Q: What does PBE give for NbRh$_{3}$ in Pm-3m?
A: The bulk modulus B is 253 GPa.

Task: estimate the PBE result for Cu3Au3Sn2 in P-6m2.
Answer: density of states within about 0.2 eV of the Fermi energy 0.267 states/eV per atom

Task: estimate the PBEsol result for ZrPtSi$_{2}$ in Pmn2$_{1}$ (+1.5% (001) biaxial strain).
Answer: distance from Zr to its farthest first-shell neighbor 3.567 Å and out-of-plane strain normal to (001) -1.299 %

Q: What does PBEsol give for RuGe$_{2}$ in Fm-3m (cell parameters taken from RuCu$_{2}$)?
A: The density of states within about 0.2 eV of the Fermi energy is 0.720 states/eV per atom.

Task: estimate the PBE+D3(BJ) result for InS in F-43m (at 1.5 GPa).
Answer: volume per atom 29.1 Å³ per atom
Experimentally, InS (Pnnm) at ambient pressure has a volume of 23.29 Å³/atom (diffraction).

Task: estimate the PBE result for Na$_{3}$VO$_{4}$ in I-42m (at 4 GPa).
Answer: volume per atom 14.3 Å³ per atom

Q: What does LDA (VWN) give for AuMn$_{2}$NiO$_{4}$ in Pmmm?
A: The magnetization M is 1.11 μB/atom.

Q: What does PBE give for HfWO$_{5}$ in Pmn2$_{1}$?
A: The computed direct gap E$_{g}$,dir is 0.963 eV.

Task: estimate the PBEsol result for MnCoPtNi in Pmmm (-1.5% (001) biaxial strain).
Answer: computed band gap 0.00 eV

Q: What does PBE give for Hf$_{2}$Ge in I4/mcm (+1% (001) biaxial strain)?
A: The density of states within about 0.2 eV of the Fermi energy is 0.402 states/eV per atom and the average in-plane stress (tensile positive) is 2.657 GPa.

Task: estimate the LDA result for CaZrMn2Co2 in Imm2 (+1% biaxial strain in the (001) plane).
Answer: magnetization M 0.68 μB/atom

Q: What does PW91 give for BaHfPCl in R3m?
A: The E$_{f}$ is -1.31 eV/atom.

Task: estimate the PBE result for CeMg in Pm-3m (uniaxial strain ∥ [001]: +0.8%).
Answer: volume per atom 29.7 Å³ per atom
As measured, unstrained CeMg (Pm-3m) has a volume of 29.61 Å³/atom (diffraction).

Task: estimate the PET-OMat-S (machine-learned potential) result for ZnVAsO$_{6}$ in Cm.
Answer: lowest q = 0 optical phonon frequency ν$_{opt}$ (minus sign if imaginary) 47.20 cm⁻¹

Task: estimate the PBE result for Ti$_{3}$Ta$_{5}$C$_{4}$ in P3m1 (-2% (0001) biaxial strain).
Answer: density of states within about 0.4 eV of the Fermi energy 0.623 states/eV per atom, E$_{strained}$ − E$_{unstrained}$ 16.97 meV per atom and average in-plane stress (tensile positive) -10.06 GPa

Q: What does r2SCAN give for tetrataenite (NiFe) (+2% (001) biaxial strain)?
A: The density of states within about 0.2 eV of the Fermi energy is 0.627 states/eV per atom, the ⟨v$_{F}$⟩ is 4.781 10⁵ m/s, the spin polarization P close to the Fermi level is -54.20 % and the largest atomic spin magnetic moment is 2.904 μB.
When unstrained Fe0.5Ni0.5 (alloy, Fm-3m) is measured, the ordered moment is 2.6 μB (for Fe, neutron diffraction and magnetometry).